Calculated properties

crystal, space group, case, functional, remark, result, expt.
orthorhombic AgCsCl2, -, -, r2SCAN, -, calculated smallest direct gap 3.196 eV, -
rhombohedral Ga2SeS, "R3m, #160", "two-dimensional (2D) nanosheet, 3-layer", LDA, -, calculated smallest direct gap 1.440 eV, -
cubic boron monoarsenide(110) slab, "F-43m, #216", 11.8 Å thick film, PBEsol, doubtful: the gap is so narrow that the bands may be crossed or inverted, calculated smallest direct gap 1.144 eV, "bulk BAs (F-43m): smallest direct gap = 4.12 eV (298 K, ellipsometry)"
tetragonal magnesium carbodiimide, "I-42d, #122", -, HISS, -, calculated smallest direct gap 6.322 eV, -
Mg2Cd3Te5, Imm2, "(100) surface, 9.2 Å film", HSE06, -, calculated smallest direct gap 2.656 eV, "Cd0.6Mg0.4Te (alloy, F-43m): band gap = 2.35 eV (film, 5 K)"
monoclinic Zn2CdMgSe4(010) slab, "Cm, #8", 10.3 Å thick film, HISS, -, calculated smallest direct gap 3.154 eV, -
orthorhombic Pb5Se2Te3(100) slab, "Immm, #71", 4.4 Å thick film, HSE06, "doubtful: the cells may differ in a second way, such as a distortion that only some of them made, so their differences needn't come from the stated change", calculated smallest direct gap 1.615 eV, -
RuAsSe, P21, -, HSE06, -, calculated smallest direct gap 1.910 eV; hole mass (harmonic mean over directions) 0.873 m_e, -